* Ba6Bi3S2 in #139: r²SCAN+rVV10 calculated band gap 0.00 eV
* Pd5Sn2 in #123: optB86b-vdW volume 17.3 Å³ per atom
* Nb8Rh in #69: PBEsol volume 17.0 Å³ per atom
* Cu4SnSb in P4mm: PBEsol bulk modulus 109 GPa
* Sc3Co4Zn in R-3m: PBEsol volume 13.6 Å³ per atom
* NpIn3 in Pm-3m: TASK magnetic moment 0.00 μB per atom
* HfNbMn2 in P4/mmm: PBEsol+SOC density of states within about 0.2 eV of the Fermi level 0.805 states/eV per atom, largest spin moment on one atom 0.261 μB, largest orbital moment on one atom, in size 0.006 μB
* SnI4 in #121: HSE06+D3 calculated band gap 2.97 eV; vs measured: SnI4 (Pa-3): optical gap 2.6 eV (film, UV-vis absorption)
* RuIrNi4Al2C in #123, +1.2% [110] uniaxial strain: r²SCAN mean transverse strain -0.432 %
* CaMgLa2O5 in #71: MACE-MPA-0 (machine-learned potential) formation energy -3.11 eV per atom
* Cu2GaBSe4 in #40: r²SCAN formation energy -0.33 eV per atom
* Hf3Nb3Ru4Ir2 in #123: SevenNet-l3i5 (machine-learned potential) formation energy -0.53 eV per atom
* C14H4S12 in #4, -1.6% [100] uniaxial strain: DD-r²SCANH calculated band gap 2.97 eV
* Na2LiRhH6 in P-3m1: r²SCAN (remark: doubtful) hole mass (harmonic mean over directions) 3.440 m_e
* Sr4Sn3Si in #25, -3% [001] uniaxial strain: r²SCAN density of states within about 0.2 eV of the Fermi level 0.338 states/eV per atom, energy relative to the unstrained cell 6.848 meV/atom, uniaxial stress, positive in tension -2.167 GPa
* Pt2Ni3B2 in #12: MACE-MPA-0 (machine-learned potential) (remark: without LO-TO splitting) highest zone-center phonon 511 cm⁻¹